First-principles data

compound; space group; case; method; remark; result; experimental value
RuCo₃Ni₂; P3m1; -; vdW-DF-cx; -; magnetic moment 0.95 μ_B/atom; -
In₄Al₂AsSb₅; P3m1; -; LDA; -; theoretical band gap 0.00 eV; -
beta-cristobalite SiO2; I-42d; +1.5% biaxial strain in the (110) plane; HSE06; -; "theoretical min. direct gap 7.458 eV; energy relative to the unstrained structure 1.911 meV atom⁻¹; average in-plane stress (σ_xx + σ_yy)/2 (tensile > 0) 1.356 GPa"; unstrained SiO2 (P42/mnm): optical gap 8.75 eV (single crystal, 290 K, optical absorption threshold)
cubic Mn₂RuSn; F-43m; -0.5% isotropic strain within the (111) plane; SevenNet-l3i5 (machine-learned potential); -; lowest zone-centre optic mode frequency (negative when imaginary) 138.9 cm⁻¹; -
MoTiAl2; P4/mmm; -; r2SCAN; "doubtful: differences from other cells or methods may come from unequal k-meshes, smearings or other settings; without LO-TO splitting"; highest Γ-point phonon frequency 362 cm⁻¹; -
SnSi5C6; P3m1; -1.6% biaxial strain in the (0001) plane; GLLB-SC; -; theoretical band gap 1.43 eV; -
ZnIn₂SnP₄; I-42m; -; PBEsol; -; incompressibility 70 GPa; -
In₄GeBi₂S; I-42m; -; SevenNet-l3i5 (machine-learned potential); -; formation energy per atom -0.07 eV atom⁻¹; -
Pb7CdTe8; Pmmm; -; HSE06; -; cell volume per atom 33.8 Å^3/atom; -
Ti₆InSn; P-6m2; -; r2SCAN; -; lowest zone-centre optic mode frequency (negative when imaginary) 97.88 cm⁻¹; -
RuCu₈; I4/mmm; -; PBEsol; -; cell volume per atom 11.6 Å^3/atom; -
Ag4Pd4Ge; I4/mmm; -; r2SCAN+rVV10; -; cell volume per atom 15.7 Å^3/atom; -
Pb₂Cd₂S₃Te; Pm; +4.5% axial strain along [010] at fixed cross-section; r2SCAN; -; "⟨d_NN⟩ 2.651 Å; shortest Pb–neighbor distance in the first coordination shell 2.772 Å; distance from Pb to its farthest first-shell neighbor 3.135 Å"; -
Sc₂Ni₂Si; Immm; -; r2SCAN; without LO-TO splitting; highest Γ-point phonon frequency 384 cm⁻¹; -
Rb3Cr3Se2S4; P1; -; PBEsol; -; magnetic moment 0.75 μ_B/atom; -
Pd2P4SO11; P2; -; HSE06; doubtful: the cell and its end members may not have kept one structure; mixing enthalpy with respect to Pmna PdP₂O₆ and Pmna PdP₂S₆ 53.6 meV atom⁻¹; -
ordered ReS₁.₅Te₀.₅; Pm; -; rev-vdW-DF2; -; density of electronic states g(E) within roughly 0.2 eV on either side of the Fermi level 0.299 states/eV per atom; -
KZn₂AlO₄; I-42m; -; r2SCAN; doubtful; hole effective mass (harmonic mean over directions) 2.661 m_0; -
Ta₂Nb₃V; R-3m; -; mBEEF; -; cell volume per atom 17.2 Å^3/atom; -
In2Ga2P3Sb; Amm2; -; PET-MAD-S 1.6 (machine-learned potential); without LO-TO splitting; highest Γ-point phonon frequency 333 cm⁻¹; -
Na₃Eu₂BiS₆; C2/m; -; HSE06; -; magnetic moment 1.00 μ_B/atom; -
NbCdGa₂; P4/mmm; -; r2SCAN; without LO-TO splitting; highest Γ-point phonon frequency 211 cm⁻¹; -
FePtCu₂; P4mm; -; r2SCAN; -; magnetic moment 0.83 μ_B/atom; -
Mn₃Ge; I4/mmm; -; PBEsol; not the ground state; cell volume per atom 11.5 Å^3/atom; -